Simulation summary

MoTaAs2 (Imm2), biaxially strained by +2% in the (100) plane by r²SCAN -> average volume per atom 17.2 Å3/atom
Al4NP2As (Pm) by PBEsol -> Debye temperature from elastic constants 505.1 K
PbRuTeO6 (P312), at 5 GPa by HSE06 -> ΔV/V_0 -4.726 %
In5NP4 (Imm2) by r2SCAN+rVV10 -> ΔE_f -0.24 eV/atom
Mg2WCu3 (P4/mmm) by WC -> calculated bandgap 0.00 eV
trigonal BaSi2 (P-3m1), +1.5% biaxial strain in the (0001) plane by rMS-RPBEl -> electronic density of states near the Fermi level (within about 0.2 eV) 0.279 states/eV per atom, ⟨v_F⟩ 5.581 10⁵ m/s, strain energy 4.656 meV per atom, mean biaxial stress (tension positive) 1.919 GPa
rocksalt NaF, biaxially strained by -1.5% in the (111) plane by HSE06+BSE -> E_b^exc of the direct-exciton ground state 1.805 eV, lowest dipole-allowed exciton energy 6.922 eV, n_BSE(589 nm) 1.417; vs measured: unstrained NaF (Fm-3m): exciton binding energy 0.8 eV, refractive index 1.326 (single crystal, average index)
LaCoIrGe2 (I-4m2) by N12 -> ΔE_f -0.82 eV/atom
BaBSe3 (P1), with the lattice vectors of BaBS3 by PBEsol (remark: doubtful) -> relative permittivity ε_r (electronic contribution, averaged over directions) 7.453, static refractive index n(0) averaged over directions 2.730
Ga2Co3Ge2 (Immm) by PET-OMat-S (machine-learned potential) -> ΔE_f -0.20 eV/atom
CdZn2BeSeTe3 (Pm), under 2 GPa pressure by HSE12 -> calculated lowest direct band-gap energy E_dir 2.151 eV
ZnHg3CdS5 (R3m) by r²SCAN -> mass density 6.357 g/cm3, mean distance to the closest neighbouring atom 2.486 Å, a-axis length 4.097 Å, cell parameter along the c axis 50.66 Å, average nearest-neighbor distance at the 4-coordinate S site 2.519 Å
Mn3Si (Fm-3m), -2.4% uniaxial strain along [001] by AM05 -> net magnetic moment μ 0.29 Bohr magnetons per atom
BSe (R-3m), under 1.5 GPa pressure by r2SCAN+D3(BJ) -> lowest Γ-point phonon frequency excluding acoustic modes (imaginary reported as negative) 134.2 cm⁻¹
PbSe2 (I4/mcm), -0.75% biaxial strain in the (001) plane by GFN1-xTB (tight binding) -> lowest Γ-point phonon frequency excluding acoustic modes (imaginary reported as negative) 24.54 cm⁻¹
V3B4 (Immm), uniaxial strain ∥ [100]: +2%, transverse dimensions constant by AM05 -> electronic density of states near the Fermi level (within about 0.2 eV) 0.418 states/eV per atom
Ga5InCa4Si2 (Imm2) by r2SCAN+D3(BJ)-ATM -> average volume per atom 22.7 Å3/atom
Ga4InP3Sb2 (R3m), biaxially strained by +3% in the (0001) plane by PBEsol (remark: doubtful: differences from other cells or methods may come from unequal k-meshes, smearings or other settings) -> lowest Γ-point phonon frequency excluding acoustic modes (imaginary reported as negative) 36.84 cm⁻¹
CuMgZnAlTe4 (I-4) by PBEsol -> bulk elastic modulus 49 GPa
Sr4GeS5 (I4), under 4 GPa pressure by HSE12s -> calculated lowest direct band-gap energy E_dir 3.268 eV
Ga2AsPSe6Te2 (P1) by PBEsol -> isotropic aggregate V_S 1.483 km/s, Debye temperature from elastic constants 164.4 K
Ru2Ag (I4/mcm) by PBEsol -> c-axis resistivity–mean free path product 11.40 10⁻¹⁶ Ω m²
Ti3C2Si MAX phase by HSE03 -> electronic density of states near the Fermi level (within about 0.4 eV) 0.266 states/eV per atom
NiIr4 (R-3m) by PET-OMat-S (machine-learned potential) (remark: without LO-TO splitting) -> highest-frequency Γ mode without LO–TO splitting 252 cm⁻¹
AlCuPdRh (F-43m), biaxially strained by +1% in the (111) plane by HSE06 -> average volume per atom 13.4 Å3/atom
FeSi2 (Fm-3m), biaxially strained by -1% in the (111) plane by r²SCAN -> a-axis length 5.332 Å, mass density 4.910 g/cm3, mean distance to the closest neighbouring atom 2.308 Å, shortest Fe nearest-neighbour distance 2.308 Å, d_max from Fe to its first coordination shell 2.314 Å, ε_⊥ (normal to the (111) plane) 1.342 %; vs measured: unstrained FeSi2 (Cmce): density 4.93 g/cm³ (298 K, pycnometric); unstrained FeSi2 (γ, cubic CaF2 type, Fm-3m): a = 5.43 Å (metastable phase)
ZnGaInO4 (R3m), uniaxially strained by +1.5% along [1-100] by r²SCAN (remark: without LO-TO splitting) -> highest-frequency Γ mode without LO–TO splitting 648 cm⁻¹
InY3S (Pm-3m) by MS-PBEl -> calculated bandgap 0.00 eV
Ruddlesden-Popper SnBa2O4 (I4/mmm), uniaxially strained by +3% along [100] by MS1 -> average volume per atom 16.9 Å3/atom; vs measured: unstrained SnBa2O4 (I4/mmm): volume 16.17 Å³/atom (diffraction)
SnInAg (Amm2) by r2SCAN+SOC -> average volume per atom 23.0 Å3/atom
V2Mg2I3Br5 (Cm) by HSE06+D3(BJ) (remark: not the ground state) -> ΔE_f -1.63 eV/atom
AuMg3Zn2 (Amm2) by r²SCAN -> mass density 6.445 g/cm3, mean distance to the closest neighbouring atom 2.790 Å, a-axis length 4.680 Å, lattice parameter b 8.677 Å, cell parameter along the c axis 5.084 Å, average nearest-neighbor distance at the 12-coordinate Au site 2.876 Å